DFT results

PBEsol+D3(BJ) predicts that the (0001) α-alumina surface (film 4.4 angstroms in thickness) has a theoretical minimum direct energy gap of 3.511 eV. Measurements on bulk Al2O3 (R-3c) find a band gap of 9.0 eV. PBE gives Sn incorporated on the Ga sublattice (SnGa) in AlGa₂As₃ (#44) (1-in-10 replacement) a theoretical maximum bandgap in the neighbourhood of the Fermi energy of 0.462 eV and a theoretical highest occupied to lowest unoccupied eigenvalue gap of 0.000 eV. PBEsol predicts that a neutral Si vacancy defect (VSi) (site 1 of 10) in Ge₂Si₅ (#160) (germanium-rich, 42 atoms/cell) (remark: doubtful) has a formation enthalpy of 2.58 eV. r2SCAN predicts that Nb₃Mo₃Al₂C₄ (#164) has a formation energy from the elements of -0.39 eV atom⁻¹. PBEsol predicts that Hg incorporated on the Al sublattice (HgAl) (site 1 of 2) in InGa₃Al₂N₆ (#156) (1-in-6 replacement) (remark: doubtful: the moment doesn't fit the electron count, so bands are partly filled on this k-mesh) has a theoretical maximum bandgap in the neighbourhood of the Fermi energy of 1.176 eV and a theoretical highest occupied to lowest unoccupied eigenvalue gap of 0.000 eV. PBEsol gives Sr₂NiMoO₆ (strontium nickel molybdate) (#87) a maximum site-projected spin moment of 1.543 μB. As measured, it has an ordered moment of 1.92 μB (for Ni, 2 K, neutron powder diffraction). PBEsol+D3(BJ) predicts that the (112̄0) AuInSeTe surface (#160) (film 9.1 angstroms in thickness) has an electron affinity of 4.57 eV. PBEsol gives a neutral O interstitial in Al2NP (R3m) (under -1.5% of biaxial strain in the (0001) plane (on the ordered crystal's own axes), 28-atom cell) a largest host-atom relaxation distance of 0.661 Å.